Simulation summary

| Formula | Symmetry | System | experimental value | Theory | Remark | Result |
|---|---|---|---|---|---|---|
| MgP2SnS6 | - | 2D form | - | HSEsol | - | computed smallest direct gap 3.136 eV |
| HfSnO4 | Cmmm, no. 65 | - | - | MACE-MPA-0+D3(BJ) (machine-learned potential) | - | volume 13 Å³/atom |
| SnGeSe4 | P-3m1, no. 164 | - | - | PBE+D3(BJ) | - | density of states within about 0.4 eV of the Fermi level 0.264 states/eV per atom |
| Ag2InSn | P4/mmm | +3% biaxial strain in the (001) plane | - | DFT-PBEsol | - | density of states within about 0.2 eV of the Fermi level 0.377 states/eV per atom; mean in-plane stress, positive in tension 1.289 GPa |
| SnSi4C5 | P3m1 | at 1.5 GPa | - | PBEsol+D3 | - | computed smallest direct gap 2.163 eV |
| sodium carbonate | C2/m, no. 12 | +2% axial strain in the [001] direction | unstrained Na2CO3 (C2/m): refractive index 1.535 (powder) | DFT-PBEsol | - | lowest optical phonon at the zone centre (negative if imaginary) -72.97 cm⁻¹; mean electronic relative permittivity 2.366; long-wavelength refractive index (mean over directions) 1.538 |
| AgCuCl2 | P3m1, no. 156 | - | - | DFT (LDA) | - | mean electron mass 0.18 m_e |
| NiAs-type cobalt(II) sulfide | P6_3/mmc, no. 194 | - | volume 12.66 Å³/atom (diffraction) | DFT (LDA) | - | volume 12 Å³/atom |
| In5GaN6 | Cm, no. 8 | - | - | DFT-PBE | - | lowest optical phonon at the zone centre (negative if imaginary) 85.14 cm⁻¹ |
| BaCaNb2O6 | P4/mmm, no. 123 | at p = 10 GPa | - | DFT (LDA) | - | density of states within about 0.2 eV of the Fermi level 0.236 states/eV per atom |
| BaCrSb2 | I4/mmm | at 2 GPa | - | DFT-PBE | - | change in volume -4.436 % |
| Sc2Hf5ZrN2 | Amm2, no. 38 | - | - | DFT-PBEsol | - | lattice constant a 9.502 Å; lattice constant b 3.165 Å; lattice constant c 11.98 Å; density 10.15 g/cm³; mean distance to the nearest neighbour 2.352 Å; shortest distance from Hf to its first shell of neighbours 2.166 Å |
| Ga2Al3P3As2 | Cm, no. 8 | - | - | DFT (r2SCAN) | - | computed band gap 1.8 eV |
| antifluorite Li2Te | Fm-3m | at 1 GPa | - | RPBE | - | mean electron mass 0.36 m_e |
| BiSbSeTe2 | - | 2D form | - | PBE0@PBE | doubtful: the step to a band edge, which was taken from another method's bands, may not hold here | ionization energy 5.7 eV |
| delafossite cuprous aluminate | R-3m, no. 166 | - | volume 10.04 Å³/atom (diffraction) | optB88-vdW | - | volume 10 Å³/atom |